Crystal, Symmetry, System, Functional, Remark, Result, measured
half-Heusler TiPtGe, -, -, GW (G0W0 from PBE), -, calculated bandgap 1.3 eV, -
Ge4S2SeTe, Pm, +2% biaxial strain in the (001) plane, PBE0@PBE, -, calculated bandgap 1.9 eV, -
wurtzite BP, P6_3mc, pressure: 10 GPa, GGA-PBEsol, -, calculated bandgap 0.6 eV, "BP (zinc blende, F-43m) at ambient pressure: band gap = 2.0 eV"
Ca2Y2CAs2, P-6m2, applied [0001]–[1-100] shear of +1.5%, GGA-PBEsol, -, strain energy Es 0.523 meV per atom; shearing stress 0.439 GPa, -
KH2PO3Te, Cm, -, GGA-PBEsol, without LO-TO splitting, top zone-centre optical mode 2276 cm^-1, -
Ti2HfCN2, Immm, -1.6% equibiaxial strain in (100), GGA-PBEsol, -, distance from nitrogen to the furthest atom in its first coordination sphere 2.184 Å; out-of-plane strain ε⊥ for the (100) orientation 0.925 %, -
Mg2ZnO3, P-3m1, [0001] axis strained uniaxially by -1%, rigid-ion Morse (force field), -, strain energy Es 0.804 meV per atom; σ_uniaxial (tensile > 0) -2.735 GPa, -
HgZnSTe, P3m1, -, MACE-MPA-0 (machine-learned potential), -, lowest optical phonon frequency at Γ (imaginary shown as negative) 30.74 cm^-1, -
Cd2BiNTe6, P31m, -, GGA-PBE, -, volumetric mass density 7.039 g/cm³; ⟨dNN⟩ 2.677 Å; lattice constant a 7.158 Å; cell length c 6.450 Å; average N-site bond length (3 nearest neighbors) 2.256 Å, -
Mn5Si3-type Y5Si3, -, [0001] axis strained uniaxially by -1.5%, DFT-LDA, -, electronic density of states near the Fermi level (within about 0.4 eV) 0.695 states/eV per atom, -
AgAuTe, Fddd, -, PET-OMAD-S (machine-learned potential), without LO-TO splitting, top zone-centre optical mode 197 cm^-1, -
Sn2Ge3SiN8, C2, -, MACE-MPA-0+D3(BJ) (machine-learned potential), -, lowest optical phonon frequency at Γ (imaginary shown as negative) 99.17 cm^-1, -
CuO, P42/mmc, -1% uniaxial strain along [100], PET-OMat-S (machine-learned potential), -, strain energy Es 0.500 meV per atom; σ_uniaxial (tensile > 0) -1.504 GPa, -
FeCoB, Cm, [010] axis strained uniaxially by +1.6%, GGA-PBEsol, -, electronic density of states near the Fermi level (within about 0.4 eV) 0.880 states/eV per atom; spin polarization P close to the Fermi level -32.36 %; largest atomic spin magnetic moment 1.971 μ_B; strain energy Es 1.962 meV per atom; σ_uniaxial (tensile > 0) 4.430 GPa, -
MgAl4SnN6, Cm, -, PET-OMAD-S (machine-learned potential), -, isotropic shear modulus μ (Hill approximation) 92.57 GPa; aggregate Young's modulus Y (VRH) 234.7 GPa; VRH Poisson's ratio 0.268; longitudinal sound speed in the polycrystalline material 8.511 km s⁻¹; transverse sound velocity vt of the polycrystalline aggregate 4.794 km s⁻¹; elastic Debye temperature θD 703.3 K, -
InTe, P6_3/mmc, [11-20] axis strained uniaxially by -0.75%, PBE+D3(BJ), -, cell volume per atom 35 Å³ per atom, unstrained InTe (Fm-3m): volume = 29.22 Å³/atom (diffraction)